Calculated properties

Formula & Symmetry & System & Theory & Result & experimental value \\
\hline
intermetallic TaW$_3$Mo$_3$ & Cm, #8 & +0.5% (001) biaxial strain & DFT (PBE) & lattice constant a 18.44 Å; lattice constant b 4.523 Å; lattice constant c 2.753 Å; density 14.83 g/cm³; mean distance to the nearest neighbour 2.740 Å; shortest distance from Mo to its first shell of neighbours 2.728 Å & - \\
tantalum tungsten molybdenum sulfide TaW$_2$MoS$_8$ & Pmm2, #25 & - & r²SCAN+D3(BJ) & lattice constant a 3.211 Å; lattice constant b 12.25 Å; lattice constant c 5.568 Å; density 6.831 g/cm³; mean distance to the nearest neighbour 2.410 Å; shortest distance from Ta to its first shell of neighbours 2.432 Å & - \\
HfZr3O8 & Pmmm & - & DFT (PBEsol) & lattice constant a 3.577 Å; lattice constant b 5.058 Å; lattice constant c 7.154 Å; density 7.444 g/cm³; mean distance to the nearest neighbour 2.186 Å & - \\
Sb$_3$GaAs$_4$ & P3m1, #156 & pressurized to 2 GPa & DFT (PBEsol) & lattice constant a 4.694 Å; lattice constant c 11.38 Å; density 5.619 g/cm³; mean distance to the nearest neighbour 2.680 Å; shortest distance from As to its first shell of neighbours 2.615 Å; longest distance from As to its first shell of neighbours 2.814 Å & - \\
EuCo9Au4 & I4/mcm & - & PBE+U & lattice constant a 8.417 Å; lattice constant c 11.91 Å & - \\
molybdenum phosphide MoP & P6$_3$/mmc, #194 & -1.5% strain applied along the [1$\bar{1}$00] axis & DFT (PBEsol) & lattice constant a 3.171 Å; lattice constant c 12.79 Å; density 7.502 g/cm³; mean distance to the nearest neighbour 2.428 Å; shortest distance from P to its first shell of neighbours 2.424 Å; longest distance from P to its first shell of neighbours 2.447 Å & unstrained MoP (hexagonal, P-6m2): density 7.34 g/cm³ (298 K) \\
indium gallium aluminum arsenide In$_3$Ga$_3$Al$_2$As$_8$ & P3m1, #156 & -1.2% (0001) biaxial strain & DFT (PBE) & lattice constant a 4.119 Å; lattice constant c 27.67 Å; density 4.930 g/cm³; mean distance to the nearest neighbour 2.525 Å; shortest distance from Ga to its first shell of neighbours 2.500 Å; longest distance from Ga to its first shell of neighbours 2.520 Å & - \\
Na$_2$MgFeF$_7$ weberite & - & - & PBE+U & lattice constant a 7.279 Å; lattice constant b 10.40 Å; lattice constant c 7.564 Å & a = 7.25, b = 10.26, c = 7.49 Å (powder, on the paper's own axes) \\
HfPtS$_2$Te$_2$ & - & 2D slab, uniaxially strained by +0.75% along a shortest lattice vector & DFT (PBE) & lattice constant a 3.752 Å; lattice constant b 6.262 Å; mean distance to the nearest neighbour 2.571 Å; height between the outermost atoms 3.771 Å; shortest distance from Hf to its first shell of neighbours 2.542 Å; longest distance from Hf to its first shell of neighbours 2.542 Å & - \\
indium gallium aluminum arsenide InGaAlAs$_3$ & Imm2, #44 & - & DFT (PBE) & lattice constant a 4.157 Å; lattice constant b 4.164 Å; lattice constant c 17.68 Å; density 4.734 g/cm³; mean distance to the nearest neighbour 2.523 Å; shortest distance from In to its first shell of neighbours 2.642 Å & - \\
silver hydride Ag$_2$H & P$\bar{3}$m1, #164 & - & DFT-LDA & lattice constant a 2.891 Å; lattice constant c 4.828 Å; density 10.30 g/cm³; mean distance to the nearest neighbour 2.095 Å & - \\
Sn$_4$S$_3$Se & Cmmm, #65 & - & DFT (PBEsol) & lattice constant a 8.190 Å; lattice constant b 11.59 Å; lattice constant c 4.100 Å; density 5.547 g/cm³; mean distance to the nearest neighbour 2.877 Å; shortest distance from S to its first shell of neighbours 2.856 Å & - \\
zinc vanadium niobium oxide Zn$_2$V$_2$Nb$_2$O$_9$ & P$\bar{3}$c1, #165 & - & PBE+U & lattice constant a 5.319 Å; lattice constant c 14.50 Å & - \\
Y$_4$CdAs$_4$S & R3m, #160 & -1% strain applied along the [0001] axis & DFT (PBE) & lattice constant a 4.537 Å; lattice constant c 54.73 Å; density 4.085 g/cm³; mean distance to the nearest neighbour 2.715 Å; shortest distance from Cd to its first shell of neighbours 2.611 Å; longest distance from Cd to its first shell of neighbours 2.754 Å & - \\
Si2CGe & Cm & -2.4% uniaxial strain along [100] & DFT (PBEsol) & lattice constant a 18.00 Å; lattice constant b 3.458 Å; lattice constant c 6.014 Å; density 3.939 g/cm³; mean distance to the nearest neighbour 2.009 Å; shortest distance from Ge to its first shell of neighbours 2.261 Å & - \\
MgCu2-type LuAl$_2$ & - & - & DFT (PBE) & lattice constant a 7.758 Å; density 6.512 g/cm³; mean distance to the nearest neighbour 2.901 Å; shortest distance from Lu to its first shell of neighbours 3.216 Å; longest distance from Lu to its first shell of neighbours 3.360 Å & a = 7.742 Å (powder XRD), density 6.552 g/cm³ (X-ray density) \\
Pb4C3Ge & Amm2 & +2% uniaxial strain along [001] & DFT (PBEsol) & lattice constant a 3.814 Å; lattice constant b 7.900 Å; lattice constant c 11.53 Å; density 8.965 g/cm³; mean distance to the nearest neighbour 2.358 Å; shortest distance from Ge to its first shell of neighbours 2.604 Å & - \\
hafnium tantalum tungsten carbide Hf$_2$Ta$_3$WC$_6$ & C2, #5 & - & DFT (PBE) & lattice constant a 5.525 Å; lattice constant b 9.577 Å; lattice constant c 5.520 Å; density 13.94 g/cm³; mean distance to the nearest neighbour 2.234 Å; β of the conventional cell 109.5 ° & - \\
Lu$_5$Cr$_2$B$_2$C$_5$ & Cmmm, #65 & - & DFT (PBE) & lattice constant a 7.846 Å; lattice constant b 14.52 Å; lattice constant c 3.344 Å & - \\
tantalum ruthenium nitride TaRuN$_2$ & P$\bar{6}$, #174 & - & DFT (PBE) & lattice constant a 5.168 Å; lattice constant c 5.766 Å; density 11.58 g/cm³; mean distance to the nearest neighbour 2.042 Å & - \\
cadmium zinc telluride CdZn$_3$Te$_4$ & Cm, #8 & -2.25% (001) biaxial strain & DFT (PBEsol) & lattice constant a 14.15 Å; lattice constant b 4.260 Å; lattice constant c 7.715 Å; density 5.913 g/cm³; mean distance to the nearest neighbour 2.624 Å; shortest distance from Cd to its first shell of neighbours 2.761 Å & - \\
scandium aluminum nitride Sc$_3$AlN$_4$ & P2$_1$/m, #11 & - & DFT (r2SCAN) & lattice constant a 5.402 Å; lattice constant b 3.113 Å; lattice constant c 10.32 Å; density 4.231 g/cm³; mean distance to the nearest neighbour 2.170 Å; β of the conventional cell 99.69 ° & - \\
manganese cobalt fluoride MnCoF$_4$ & P$\bar{4}$m2, #115 & - & PBE+U & lattice constant a 3.636 Å; lattice constant c 5.260 Å & - \\
cesium cadmium cobalt fluoride Cs$_3$Cd$_2$CoF$_9$ & Amm2, #38 & - & PBE+U & lattice constant a 13.32 Å; lattice constant b 6.369 Å; lattice constant c 6.367 Å & - \\
K3Cd2Cl7 & I4/mmm & - & DFT (PBE) & lattice constant a 5.281 Å; lattice constant c 25.96 Å; density 2.708 g/cm³; mean distance to the nearest neighbour 2.779 Å; shortest distance from Cd to its first shell of neighbours 2.562 Å; longest distance from Cd to its first shell of neighbours 2.662 Å & - \\
intermetallic MnFePtNi & Pmmm, #47 & - & DFT-LDA & lattice constant a 3.585 Å; lattice constant b 3.594 Å; lattice constant c 3.653 Å; density 12.86 g/cm³; mean distance to the nearest neighbour 2.538 Å; shortest distance from Pt to its first shell of neighbours 2.538 Å & - \\
SiGe5N8 & Pm & +1% biaxial strain in the (001) plane & DFT (PBE) & lattice constant a 8.148 Å; lattice constant b 3.122 Å; lattice constant c 8.053 Å; density 4.728 g/cm³; mean distance to the nearest neighbour 1.834 Å; shortest distance from Ge to its first shell of neighbours 1.850 Å & - \\
SnGe$_2$Te$_3$ & P$\bar{3}$m1, #164 & +1% (0001) biaxial strain & DFT (PBEsol) & lattice constant a 4.294 Å; lattice constant c 10.36 Å; density 6.492 g/cm³; mean distance to the nearest neighbour 2.997 Å; shortest distance from Sn to its first shell of neighbours 3.122 Å; longest distance from Sn to its first shell of neighbours 3.122 Å & - \\
intermetallic Dy$_3$Ru$_4$Ni$_3$Ga$_4$ & Immm, #71 & - & DFT (PBE) & lattice constant a 4.068 Å; lattice constant b 9.206 Å; lattice constant c 12.46 Å & - \\
potassium lithium tantalum oxide KLiTa$_2$O$_6$ & R3, #146 & +1.5% (0001) biaxial strain & DFT (PBEsol) & lattice constant a 5.625 Å; lattice constant c 13.83 Å; density 6.623 g/cm³; mean distance to the nearest neighbour 2.023 Å; shortest distance from O to its first shell of neighbours 1.912 Å; strain normal to the (0001) plane -0.414 % & - \\
lead rhodium arsenide PbRhAs$_2$ & R3m, #160 & pressurized to 4 GPa & DFT (PBEsol) & lattice constant a 3.847 Å; lattice constant c 22.21 Å; density 8.050 g/cm³; mean distance to the nearest neighbour 2.429 Å; mean distance from the Rh site to its 4 nearest neighbours 2.337 Å & - \\
GaSbSe$_3$ & - & 2D slab & DFT (PBE) & lattice constant a 3.854 Å; lattice constant b 5.719 Å; mean distance to the nearest neighbour 2.701 Å; height between the outermost atoms 8.230 Å; shortest distance from Se to its first shell of neighbours 2.634 Å; longest distance from Se to its first shell of neighbours 2.931 Å & - \\